Task: estimate the DFT-r2SCAN result for Ag<sub>2</sub>LiSbSe<sub>4</sub> in I-4.
Answer: theoretical lowest direct bandgap 0.595 eV

Experimentally, ZnCu2SiSe4 (Pmn21) has a smallest direct gap of 2.35 eV (wurtz-stannite, 300 K).
Task: estimate the GLLB-SC result for wurtzite-stannite ZnCu<sub>2</sub>SiSe<sub>4</sub>.
Answer: theoretical lowest direct bandgap 1.610 eV

Task: estimate the HSE06+D3 result for C3H12AlN in R3m (at 1 GPa).
Answer: theoretical lowest direct bandgap 6.847 eV

Task: estimate the DFT-HSE06 result for Mg3HgZn4Se8 in P3m1.
Answer: theoretical lowest direct bandgap 1.542 eV and direction-averaged hole mass m<sub>h</sub> (harmonic mean) 0.427 m_e

Task: estimate the DFT-HSE06 result for calcium scandium bismuth oxide (Ca<sub>2</sub>ScBiO<sub>6</sub>) in R-3.
Answer: theoretical lowest direct bandgap 4.232 eV and direction-averaged hole mass m<sub>h</sub> (harmonic mean) 1.210 m_e

Q: What does HSE06+D3(BJ) give for C<sub>10</sub>H<sub>9</sub>NO<sub>2</sub> in P2<sub>1</sub>?
A: The theoretical lowest direct bandgap is 4.190 eV.

Q: What does B3PW91 give for tin bismuth sulfide (SnBi<sub>4</sub>S<sub>7</sub>) in Cm (under uniaxial strain of -4.5% in the [100] direction, other dimensions fixed)?
A: The theoretical lowest direct bandgap is 1.173 eV.

Measurements on Zn2GeO4 (R-3) find a band gap of 4.4 eV (powder, diffuse reflectance).
Q: What does B3LYP give for phenacite-type Zn<sub>2</sub>GeO<sub>4</sub>?
A: The theoretical lowest direct bandgap is 4.176 eV.

Task: estimate the DD-r2SCANH result for Na<sub>3</sub>Ba<sub>3</sub>As<sub>2</sub>Bi in P-62m (under 3 GPa).
Answer: theoretical lowest direct bandgap 1.550 eV

Task: estimate the LMBJ result for silver mercury indium telluride (AgHgInTe<sub>3</sub>) in Cm.
Answer: theoretical lowest direct bandgap 0.347 eV

Task: estimate the PBE0-1/3 result for Hg<sub>2</sub>STe in Pmc2<sub>1</sub> (cell parameters taken from Pb<sub>2</sub>STe).
Answer: theoretical lowest direct bandgap 1.574 eV

Q: What does LDA (VWN) give for lead magnesium fluoride (PbMgF<sub>4</sub>) in Cmcm?
A: The theoretical lowest direct bandgap is 4.941 eV.